Simulation summary

CsO4Re in Pnma, orthorhombic was studied in r²SCAN, where its electron occupation of the 5p subshell per cesium atom equals 6.0, its mean energy of the filled cesium 5p states measured from the valence band edge equals -4.90 eV, its electron occupation of the 5d subshell per rhenium atom equals 3.9, its mean energy of the filled rhenium 5d states measured from the valence band edge equals -3.61 eV, its electron occupation of the 2p subshell per oxygen atom equals 4.7 and its mean energy of the filled oxygen 2p states measured from the valence band edge equals -1.49 eV.

Within r2SCAN+rVV10, K2STeTl in P2_1/m, monoclinic is found to have an unscreened intraband plasma energy of 2.78 eV, a lowest principal unscreened plasma frequency of 0.12 eV, a lowest plasmon energy of 1.84 eV, an interband threshold energy E_ib of 1.93 eV, a width of the transparency window above the plasmon of 0.09 eV and a percentage of solar radiation absorbed by an opaque slab of 69 %.

Al10Fe2Y in Cmcm, orthorhombic was studied in r²SCAN, where its enthalpy of formation equals -0.30 eV/atom.

Within r2SCAN+rVV10, AmRbTe4 in P4/nbm, tetragonal is found to have an enthalpy of formation of -0.99 eV/atom.

Au2Ni2Zn3 in C2/m, monoclinic was studied in r²SCAN, where its mean atoms-in-molecules (AIM) basin volume for Ni equals 12.0 Å^3, its mean atoms-in-molecules (AIM) basin volume for Au equals 19.0 Å^3 and its mean atoms-in-molecules (AIM) basin volume for Zn equals 11.4 Å^3.

CuLaNi4 in P-6m2, hexagonal was studied in r²SCAN, where its magnetic moment per atom equals 0.17 μ_B/atom.

Within r²SCAN, Hf2MnSi2 in P4/mbm, tetragonal is found to have a mean atoms-in-molecules (AIM) basin volume for Hf of 14.5 Å^3, a mean atoms-in-molecules (AIM) basin volume for Mn of 14.7 Å^3 and a mean atoms-in-molecules (AIM) basin volume for Si of 19.0 Å^3.

Ca2Rh2Sn in Immm was studied in r²SCAN, where its volume-specific absorption cross-section σ_abs/V of a small sphere in H₂O (400–700 nm) equals 19 μm²/μm³ and its volume-specific absorption cross-section σ_abs/V of a small sphere in H₂O (700–1350 nm) equals 7.0 μm²/μm³.

Within r2SCAN+rVV10, Cu2WSe4 in I-42m is found to have a principal component of the electric field gradient at the copper site of 1.61 ×10²¹ V/m², an EFG asymmetry parameter η at the Cu site of 0.87, a Cu quadrupolar coupling constant C_Q (absolute value) of 8.57 MHz, a max. NQR freq. (Cu) of 4.80 MHz, a principal component of the electric field gradient at the tungsten site of 4.62 ×10²¹ V/m² and an EFG asymmetry parameter η at the W site of 0.00.

Within r²SCAN, AcLaO8Pa2 in I-4m2, tetragonal is found to have a theoretical minimum direct band gap with spin-orbit coupling of 2.96 eV.

Within r2SCAN+SOC, BiAlO3 in P21/c is found to have a hole-band spin splitting of 0.00 meV, a linear spin-splitting coefficient for holes of 0.00 eV Å, a conduction-band spin splitting Δ_c of 0.00 meV and a conduction-band spin-splitting coefficient α of 0.00 eV Å.

Within r²SCAN, SrCa2WO6 in R3 is found to have an enthalpy of formation of -2.98 eV/atom.

BaPd3As in P4/nmm was studied in r²SCAN, where its mean atoms-in-molecules (AIM) basin volume for Ba equals 23.9 Å^3, its mean atoms-in-molecules (AIM) basin volume for Pd equals 20.4 Å^3 and its mean atoms-in-molecules (AIM) basin volume for As equals 18.7 Å^3.

Within r2SCAN+rVV10, InSe6Ta3 in P6_3/mcm, hexagonal is found to have a theoretical band-gap energy (incl. SOC) of 0.00 eV.

Within r2SCAN+U, Ce6AmO12 in R-3 is found to have a plasma frequency of 0.37 eV, a v_F,rms of 0.25 ×10⁵ m/s, a ρ_0λ product of 97.3 ×10⁻¹⁶ Ω m², an ω_p,min of 0.30 eV, a maximum plasma energy ħω_p of 0.40 eV and a product of bulk resistivity and mean free path (ρ_0λ) along the optimal axis of 85.6 ×10⁻¹⁶ Ω m².

Ba2Cl2NiO10Te4 in P-1, triclinic was studied in HSE, where its maximum absolute local magnetic moment on Ni (atomic-sphere integration) equals 1.69 Bohr magnetons.

Within r²SCAN, Au4In3Sn3 in P3m1, trigonal is found to have an unscreened intraband plasma energy of 5.57 eV, a lowest principal unscreened plasma frequency of 4.34 eV, a lowest plasmon energy of 11.97 eV, a −Re(ε)/Im(ε) at a wavelength of 633 nm of 1.0, a percentage of solar radiation absorbed by an opaque slab of 23 % and a luminous transmittance T_lum for a 10 nm thin film of 17 %.

Within r2SCAN+rVV10, simple cubic Bi in Pm-3m, cubic is found to have an elastic shear modulus of 36.0 GPa, a Young's modulus E of 87.4 GPa, a lateral contraction ratio ν of 0.21, a theoretical density of 10.2 g cm⁻³, an incompressibility K of 51.0 GPa and a universal anisotropy of 2.5. In the lab, Bi (R-3m) shows a shear modulus of 11.9 GPa (295 K, measured on polycrystal), a Young's modulus of 31.4 GPa (293 K) and a bulk modulus of 31.3 GPa (293 K). In the lab, Bi (native bismuth, R-3m) shows a density of 9.8 g/cm³. In the lab, Bi (rhombohedral) shows a Poisson's ratio of 0.33 (polycrystal, derived from measured elastic moduli).

Within r²SCAN, B4NiTm in Pbam, orthorhombic is found to have a plasma frequency of 3.29 eV, a v_F,rms of 3.73 ×10⁵ m/s, a ρ_0λ product of 18.0 ×10⁻¹⁶ Ω m², an ω_p,min of 2.26 eV, a maximum plasma energy ħω_p of 4.26 eV and a product of bulk resistivity and mean free path (ρ_0λ) along the optimal axis of 11.2 ×10⁻¹⁶ Ω m².

Br6Hg2NaRb in R-3, rhombohedral was studied in HSE, where its theoretical E_g (direct) equals 3.26 eV, its theoretical band-gap energy (incl. SOC) equals 3.11 eV and its theoretical minimum direct band gap with spin-orbit coupling equals 3.12 eV.

Cl5FeNi in C2/c, monoclinic was studied in r2SCAN+U+rVV10 shifted to the HSE06 gap, where its theoretical onset energy in excess of the band gap E_g equals 0.14 eV, its E_onset (direct absorption, α = 10/μm) equals 2.96 eV, its α at 589 nm (direct transitions only) equals 0.00 per μm and its ideal PCE at 0.5 μm absorber thickness (direct transitions only) equals 11.1 %.

Within r²SCAN, EuIrSiN in P4/nmm is found to have a magnetic moment per atom of 0.00 μ_B/atom.

Within r²SCAN, Ba2Cu3NaO6 in Fmmm, orthorhombic is found to have a principal component of the electric field gradient at the sodium site of 0.115 ×10²¹ V/m², an EFG asymmetry parameter η at the Na site of 0.85, a Na quadrupolar coupling constant C_Q (absolute value) of 0.290 MHz and a max. NQR freq. (Na) of 0.161 MHz.

Within r²SCAN, AgCsF3 in I4/mmm, tetragonal is found to have a minimum silver–fluorine bond distance d_min of 2.08 angstrom and a minimum cesium–fluorine bond distance d_min of 3.12 angstrom.